Simulation summary

Task: estimate the r2SCAN+rVV10 result for Ca₂MnSb₂ (Cmc2₁).
Answer: calculated E_g 0.82 eV

Q: What does r2SCAN+rVV10 give for Ba₂TiS₄ (P2₁/c)?
A: The energy above hull (E_hull) is 13 meV atom⁻¹, the atomization energy per atom is 5.22 eV per atom and the D_calc is 3.89 g cm⁻³.

Task: estimate the r²SCAN result for LaZrTa₃O₁₁ (C2).
Answer: ΔE_f -3.40 eV per atom

Task: estimate the r2SCAN+U result for MnSb3(PO4)4 (Pm).
Answer: principal EFG component V_zz at the Mn site -3.79 ×10²¹ V/m², asymmetry parameter of the electric field gradient at Mn 0.76, magnitude of the Mn quadrupole coupling constant 30.3 MHz and max. NQR freq. (Mn) 8.33 MHz

Task: estimate the r²SCAN result for NbW₂ (I4/mmm).
Answer: Drude plasma frequency 6.84 eV, Fermi velocity v_F (rms) 9.15 ×10⁵ m/s, resistivity–mean free path product (ρλ) 9.95 ×10⁻¹⁶ Ω m², lowest plasma frequency ω_p 6.36 eV, ω_p,max 7.06 eV and ρλ product along the best axis 9.30 ×10⁻¹⁶ Ω m²

Task: estimate the r²SCAN result for CaMg₂Pd₂ (I4/mmm).
Answer: principal EFG component V_zz at the Ca site 2.18 ×10²¹ V/m², asymmetry parameter of the electric field gradient at Ca 0.00, magnitude of the Ca quadrupole coupling constant 2.15 MHz, max. NQR freq. (Ca) 0.461 MHz, principal EFG component V_zz at the Mg site 0.22 ×10²¹ V/m² and asymmetry parameter of the electric field gradient at Mg 0.00

Q: What does r²SCAN give for NiAgZn₂ (P4/mmm)?
A: The ΔE_f is -0.14 eV per atom.

Q: What does r²SCAN give for Ca₂Rh₂Sn₃ (C2/m)?
A: The average Bader volume of Ca is 14.5 Å3, the average Bader volume of Rh is 24.9 Å3 and the average Bader volume of Sn is 26.1 Å3.

Task: estimate the r2SCAN+rVV10 result for C₃H₅N₅O₃Zn (Cc).
Answer: Bader partial charge averaged over Zn sites 1.24 e, Bader partial charge averaged over C sites 1.96 e, Bader partial charge averaged over O sites -1.28 e, Bader partial charge averaged over N sites -1.13 e and Bader partial charge averaged over H sites 0.48 e

In experiments on Eu3Cu2Zn2P4 (P-3m1), the volume is 20.62 Å³/atom (diffraction).
Q: What does r²SCAN give for Eu₃Cu₂Zn₂P₄ (P-3m1)?
A: The atomic volume is 19.5 Å3/atom.

Q: What does r²SCAN give for Mg₂Pd₅Sn (Pbam)?
A: The density of electronic states at ε_F is 0.20 per eV per atom.

Q: What does r²SCAN give for YZn₃Si (I4mm)?
A: The average Bader volume of Y is 16.0 Å3, the average Bader volume of Zn is 16.3 Å3 and the average Bader volume of Si is 21.0 Å3.

Q: What does r²SCAN give for Ta4W3 (I4/mmm)?
A: The incompressibility is 243 GPa.

Q: What does r²SCAN give for Y₈Ti (I4/mmm)?
A: The Y–Y nearest-neighbor distance is 3.43 angstrom and the nearest-neighbour bond length d(Y–Ti) is 3.48 angstrom.

Q: What does r²SCAN give for Sc2ZrAg6 (C2/m)?
A: The density of electronic states at ε_F is 0.45 per eV per atom.

Task: estimate the r²SCAN result for Zr₂PdZn₃ (Fmmm) (remark: metallic, and in good metals electrons carry most of the heat).
Answer: bulk-to-shear modulus ratio 2.51, v_l 4.75 km s⁻¹, transverse elastic wave velocity v_t 2.43 km s⁻¹, v_m 2.72 km s⁻¹, Θ_D 317 K and glass limit of κ_lat 0.82 W/(m·K)

Task: estimate the r2SCAN with spin–orbit coupling result for InMo₂O₇F (P2/c).
Answer: magnitude of the valence-band spin splitting 0.00 meV, spin-splitting parameter α of the valence band 0.00 eV Å, spin splitting of the conduction band 0.00 meV and k-linear conduction-band spin-splitting coefficient 0.00 eV Å

Q: What does r²SCAN give for CaHf₂N₃ (Immm)?
A: The reflectance at 450 nm is 23 %, the reflectance at 550 nm is 19 %, the reflectance at 633 nm is 24 % and the reflectance at 650 nm is 25 %.

Q: What does r²SCAN give for orthorhombic Co₂P?
A: The electron occupation of the 3d subshell per cobalt atom is 7.9, the centre of gravity of the occupied Co 3d states with respect to the Fermi energy is -2.37 eV, the electron occupation of the 3p subshell per phosphorus atom is 3.7 and the centre of gravity of the occupied P 3p states with respect to the Fermi energy is -5.92 eV.

Task: estimate the r2SCAN+rVV10 result for Rb₂MgTiS₄ (I-4).
Answer: basal-plane hole effective mass 5.1 m_e and hole effective mass along [001] 13 m_e

Task: estimate the r2SCAN+rVV10 result for KCaCu2Cl6 (P-1).
Answer: ΔE_f -1.61 eV per atom

Q: What does r²SCAN give for MnRhPtCu (Pmmm)?
A: The ρλ product along the least favorable axis is 15.3 ×10⁻¹⁶ Ω m².

Task: estimate the r²SCAN result for Zr₅CoRu₄ (P4/mmm).
Answer: nearest-neighbour bond length d(Zr–Co) 2.80 angstrom and nearest-neighbour bond length d(Zr–Ru) 2.81 angstrom

Task: estimate the r2SCAN+rVV10 result for KLuBeSe₃ (Cmcm).
Answer: Bader partial charge averaged over K sites 0.82 e, Bader partial charge averaged over Lu sites 1.91 e, Bader partial charge averaged over Be sites 1.62 e and Bader partial charge averaged over Se sites -1.45 e